When KAg₂InF₆ (potassium silver indium fluoride) in P2₁/c, No. 14 is calculated with HSE06, the computed electronic band gap is 3.66 eV.
We ran HSE06 on Fe5W(PO4)6 in P1 and found that its computed electronic band gap is 1.93 eV.
We ran HSE06 on KSn₂VCl₈ (potassium tin vanadium chloride) in P-1, No. 2 and found that its computed electronic band gap is 2.42 eV.
When Na₆NiF₈ (sodium nickel fluoride) in Fm-3m, No. 225 is calculated with r2SCAN+U, the computed electronic band gap is 5.44 eV.
We ran HSE06 on Zr₄SnGeC₂ in P-6m2, No. 187 and found that its computed electronic band gap is 0.00 eV.
We ran HSE06 on Cs₂FeSnBr₆ (cesium iron tin bromide) in Immm, No. 71 and found that its computed electronic band gap is 2.63 eV.
We ran HSE06 on ordered In₀.₂₅Ga₀.₇₅N in P-43m, No. 215 and found that its computed electronic band gap is 2.14 eV. As measured, In0.25Ga0.75N (alloy, wurtzite, P63mc) has a band gap of 2.71 eV (film, spectroscopic ellipsometry).
We ran HSE06 on beta-AgGaO₂ and found that its computed electronic band gap is 1.86 eV. In experiments on it, the band gap is 2.19 eV (powder).
When C₇H₅CdN₃S₂ in P2₁/c, No. 14 is calculated with HSE06, the computed electronic band gap is 4.32 eV.
When K₂GeAs₂ in Ibam, No. 72 is calculated with GW (G0W0@r2SCAN), the computed electronic band gap is 1.97 eV.
When NaPtVO₅ (sodium platinum vanadium oxide) in C2/c, No. 15 is calculated with HSE06, the computed electronic band gap is 0.29 eV.
We ran HSE06 on Cs₂NbCl₄F₂ in I4/mmm, No. 139 and found that its computed electronic band gap is 2.57 eV.
We ran r²SCAN on Rh4Sn3Ge in Pm and found that its computed electronic band gap is 0.00 eV.
When CuBr2 in C2/m is calculated with HSE06, the computed electronic band gap is 2.01 eV.
When Ag2TeS3 in Cc is calculated with HSE06, the computed electronic band gap is 2.27 eV.
We ran HSE06 on Sc₃Te₄ (scandium telluride) in C2/m, No. 12 and found that its computed electronic band gap is 0.00 eV.
When CsCoIO₆ in P312, No. 149 is calculated with r²SCAN, the computed electronic band gap is 0.93 eV.
When Cs₂UCl₂F₄ in C2/m, No. 12 is calculated with HSE06, the computed electronic band gap is 3.76 eV.
When double perovskite Sr₂YReO₆ is calculated with HSE06, the computed electronic band gap is 1.36 eV.
We ran HSE06 on Ba₂EuNbO₆ (barium europium niobium oxide) in C2/c, No. 15 and found that its computed electronic band gap is 3.71 eV.
When YBi3V4O16 in C222 is calculated with HSE06, the computed electronic band gap is 3.95 eV.
When CaP (calcium phosphide) in P-6m2, No. 187 is calculated with HSE06, the computed electronic band gap is 0.95 eV.
We ran HSE06 on NaTcF₆ (sodium technetium fluoride) in R-3, No. 148 and found that its computed electronic band gap is 2.01 eV.
We ran HSE06 on SrFe₂(P₂O₇)₂ in P-1, No. 2 and found that its computed electronic band gap is 3.93 eV.
When Hf₃SiO₈ in I-42m, No. 121 is calculated with HSE06, the computed electronic band gap is 6.32 eV.
When BaAu(SeO₃)₂ in C2/c, No. 15 is calculated with HSE06, the computed electronic band gap is 2.32 eV.
We ran HSE06 on Cs2CuVCl6 in P-3m1 and found that its computed electronic band gap is 1.72 eV.
We ran r2SCAN+rVV10 on SrBi₃O₄Cl₃ in I4mm, No. 107 and found that its computed electronic band gap is 0.84 eV.
We ran HSE06 on RhPtP (rhodium platinum phosphide) in Pcca, No. 54 and found that its computed electronic band gap is 0.00 eV.
When C₈H₁₃NO₆ in P2₁, No. 4 is calculated with HSE06, the computed electronic band gap is 4.34 eV.
We ran r²SCAN on intermetallic TaRh₄Al₅ in P4/mmm, No. 123 and found that its computed electronic band gap is 0.00 eV.
When Na2ScPaSe4 in P2/m is calculated with HSE06, the computed electronic band gap is 0.00 eV.